Sc₂Ru₃Al (Cmmm, No. 65), (0 1 0) surface, film 13.1 angstroms in thickness; HSE06 hybrid DFT; calculated band gap Eg 0.00 eV
Nb₄Mn₅Al (P4/mmm, No. 123), (1 1 0) surface, film 6.4 angstroms in thickness; r2SCAN meta-GGA; calculated band gap Eg 0.00 eV
Mn4FeNi5 (C2/m); HSE06 hybrid DFT; calculated band gap Eg 0.00 eV
CaCdI₄ (C2/m, No. 12), nanosheet, 2L; TASK; calculated band gap Eg 3.70 eV
BaSr₂Si₃O₉ (R3m, No. 160); HSE06 hybrid DFT; calculated band gap Eg 6.11 eV
Fe₃AlGe, slab model of the (10-11) surface, thickness ≈ 8 Å, indices referred to the ordered cell; HSE06 hybrid DFT; calculated band gap Eg 0.00 eV
Bi₂SSeTe (C2/m, No. 12); PBE0; calculated band gap Eg 1.09 eV
Ti₂TaSi₆ (C222, No. 21), (0 0 1) surface, film 13.1 angstroms in thickness; r2SCAN meta-GGA; calculated band gap Eg 0.00 eV
CuInSTe (Cc); GW (G0W0 from r2SCAN); calculated band gap Eg 0.75 eV
MgZnSe₂ (I-42d, No. 122), (1 1 0) surface, film 6.2 angstroms in thickness; HSE06 hybrid DFT; calculated band gap Eg 3.33 eV
CoSe2 (P-3m1), sheet, 2 layers; r2SCAN meta-GGA; calculated band gap Eg 0.00 eV [measured: bulk CoSe2 (phase not stated): band gap = 0 eV (a metal, no gap)]
Cd₂SSe (Pmmn, No. 59), (1 0 0) surface, film 3.9 angstroms in thickness; N12-SX; calculated band gap Eg 1.86 eV
PbZrO₃ (R-3c, No. 167); ωB97X (remark: doubtful: the step to a band edge, which was taken from another method's bands, may not hold here); calculated band gap Eg 8.73 eV
RuZn₃, slab model of the (100) surface, roughly 7 angstroms thick; HSE06 hybrid DFT; calculated band gap Eg 0.00 eV
IrIn₃ (Cmcm, No. 63); r2SCAN+D3(BJ)-ATM; calculated band gap Eg 0.00 eV [measured: IrIn3 (P42/mnm): band gap = 0 eV (metallic, no gap)]
Pt₂SnBi (P-6m2, No. 187), (11-20) surface, film 10.6 angstroms in thickness; AM05; calculated band gap Eg 0.00 eV
Rb₂CrCl₄ (I4/mmm, No. 139), (1 0 0) surface, film 12.4 angstroms in thickness; HSE12s (remark: doubtful); calculated band gap Eg 1.33 eV
BaScAuSe₃ (P2₁/m, No. 11), (0 1 0) surface, film 4.1 angstroms in thickness; HSE06 hybrid DFT; calculated band gap Eg 2.61 eV
MgHfN2 (P3m1); HSE06 hybrid DFT; calculated band gap Eg 3.48 eV
MgCu₂Se₂ (R-3m, No. 166), (11-20) surface, film 15.7 angstroms in thickness; DFT (PBEsol); calculated band gap Eg 0.42 eV
InGa₂P₂As (Imm2, No. 44); r2SCANh; calculated band gap Eg 1.69 eV
NaZn₂AlSeS₃ (Cm, No. 8); HSE06 hybrid DFT; calculated band gap Eg 3.26 eV
Cs₂TcFCl₅ (I4mm, No. 107); mBEEF; calculated band gap Eg 0.00 eV
Sc3Cu4Si2 (P-62m), (10-10) surface, 16.4 Å film; WC; calculated band gap Eg 0.00 eV
NiAg2Cu4 (R3m), (11-20) surface, 4.0 Å film; HSE06 hybrid DFT; calculated band gap Eg 0.00 eV
MnFe2Ni2 (R-3m), (0001) surface, 4.0 Å film; HISS; calculated band gap Eg 0.00 eV
Ba₂SrReO₆ (C2/m, No. 12), (0 1 0) surface, film 8.9 angstroms in thickness; HSE06 hybrid DFT; calculated band gap Eg 0.00 eV
WCoGe (P-62m, No. 189), (10-10) surface, film 5.2 angstroms in thickness; r2SCAN+rVV10; calculated band gap Eg 0.00 eV
LaYO₂, slab model of the (11-20) surface, thickness ≈ 13 Å, indices referred to the ordered cell; HSE12+SOC; calculated band gap Eg 0.00 eV
WN₂ (P6₄22, No. 181); rev-vdW-DF2; calculated band gap Eg 0.95 eV
L21 YAu₂In, (1 1 0) surface, film 4.9 angstroms in thickness; DFT-LDA; calculated band gap Eg 0.00 eV
Zr₃C₂ (R-3m, No. 166), (11-20) surface, film 6.6 angstroms in thickness; HSE06 hybrid DFT; calculated band gap Eg 0.00 eV